[r2SCAN] Mg3Al2Ge3P8 in P-4, tetragonal: volumetric mass density = 2.85 g/cm^3, decomposition energy ΔEd (compound minus competing phases) = 20 meV atom⁻¹, cohesive energy = 3.67 eV/atom
[r²SCAN+U] TiSn2O4 in P42/mbc: computed electronic band gap = 1.37 eV; vs experiment: band gap = 1.5 eV (powder, surface photovoltage spectroscopy)
[HSE06+D3] Mg7Ga8SnSe12S8 in Pm, no spin: V/N = 21.6 Å3/atom
[r²SCAN+U] Ba3PdV4(PO4)8 in P1, triclinic: formation enthalpy = -2.62 eV/atom
[r²SCAN+rVV10] Al2SbAs in P63mc: formation enthalpy = -0.38 eV/atom
[a hydrogen-like model (on r²SCAN's band mass)] ZnSiN2 in I-42d, interstitial Ag (remark: a hydrogen-like estimate): defect donor level below the conduction band edge = 0.06 eV
[r2SCAN] garnet-type Na3Sc2V3O12: ε∞ (r2SCAN) = 3.78
[r²SCAN+rVV10] GaTi2VO8 in P2/c, monoclinic: V/N = 9.9 Å3/atom